Computed values

PET-MAD-S 1.6 (machine-learned potential) predicts that bcc Ta has an atomic volume of 18.1 Å³/atom. Experiment gives it a volume of 18.06 Å³/atom (diffraction). DFT-PBE gives Hf1 N4 Ta1 V2 (space group P3m1, No. 156) a ΔH$_{f}$ of -1.08 eV atom⁻¹. DFT-PBEsol predicts that CdHgS2 (space group P-4m2) (-2% uniaxial strain along [110]) has an elastic strain energy of 0.804 meV per atom and a uniaxial stress (tension positive) of -0.488 GPa. DFT (r2SCAN) gives Ba2 La1 O6 Ru1 (space group R$\bar{3}$, No. 148) (at 1.5 GPa) (remark: doubtful: differences from other cells or methods may come from unequal k-meshes, smearings or other settings) a maximum spin magnetic moment on a single atom of 1.682 μ_B. Experiment gives Ba2 La1 O6 Ru1 (P-1) at ambient pressure an ordered moment of 1.96 μB (powder, for Ru, neutron diffraction).